DFT results

r²SCAN gives triclinic K₃ZnF₆ in P1̄, #2 (+3% equibiaxial strain in (001)) (remark: doubtful: a missing or small moment may come from starting with too little spin, or none) a calculated bandgap energy of 0.0 eV.

optB88-vdW gives orthorhombic NbZr₃C₂N₂ in Cmmm, #65 a volume per atom of 12 A^3/atom.

r²SCAN predicts that TaTiWMo in F-43m has a bulk modulus B_0 of 218 GPa.

GGA-PBEsol predicts that monoclinic Na₂YBiO₄ in P2/m, #10 has a volume per atom of 14 A^3/atom.

In experiments on Br (Cmce), the highest zone-centre phonon is 301 cm⁻¹ (Raman spectroscopy). optB88-vdW gives monoclinic bromine (Br) in P2₁/c, #14 (remark: without LO-TO splitting) a highest optical phonon frequency at Γ of 222 cm⁻¹.

GGA-PBEsol predicts that orthorhombic KGeO₂H in Cmcm, #63 has a volume per atom of 23 A^3/atom.

HISS predicts that tetragonal BaAuSn₃ in I4mm, #107 has a calculated bandgap energy of 0.0 eV.

r²SCAN predicts that rhombohedral Mg₃Pd₃In in R3̄m, #166 has a theoretical density of 6.625 g/cc, a mean distance to the closest neighbouring atom of 2.740 Å, an a-axis length of 8.965 Å, a c-axis length of 5.478 Å and an average of the 8 shortest interatomic distances from the Pd site of 2.743 Å.

PET-OMAD-S (machine-learned potential) gives tetragonal V₂IrRh₅ in I4/mmm, #139 a bulk modulus B_0 of 277 GPa.

GGA-PBEsol gives rhombohedral InGa₂AlAs₄ in R3m, #160 a lowest zone-center optical phonon frequency (negative if imaginary) of 40.65 cm⁻¹.

HLE17 predicts that rhombohedral K₂PbSnCl₆ in R3, #146 has an average electron effective mass of 0.93 mₑ.

PET-OMat-S (machine-learned potential) gives rhombohedral MgZnSe₂ in R3m, #160 (-3% equibiaxial strain in (0001)) a directionally averaged lattice thermal conductivity κ_L at 300 K of 12.68 W m-1 K-1, a lattice contribution to the thermal conductivity normal to the c axis at 300 K of 12.84 W m-1 K-1, a lattice thermal conductivity parallel to c (300 K) of 12.35 W m-1 K-1 and an average κ_L at 300 K (isotopically pure) of 13.32 W m-1 K-1.

TM gives hexagonal Sc₃AuIn₂Al₃ in P6̄2m, #189 a volume per atom of 20 A^3/atom.

vdW-DF2 gives monoclinic VAu₅ in P2/m, #10 (+0.75% equibiaxial strain in (001)) a net magnetization of 0.0 Bohr magnetons per atom.

HISS predicts that cubic Hf₂CuPd in Fm3̄m, #225 has a bulk modulus B_0 of 147 GPa.

r²SCAN gives tetragonal ZrTiNi in P4/nmm, #129 (fixed ZrTiPd cell) a lowest zone-center optical phonon frequency (negative if imaginary) of 46.67 cm⁻¹.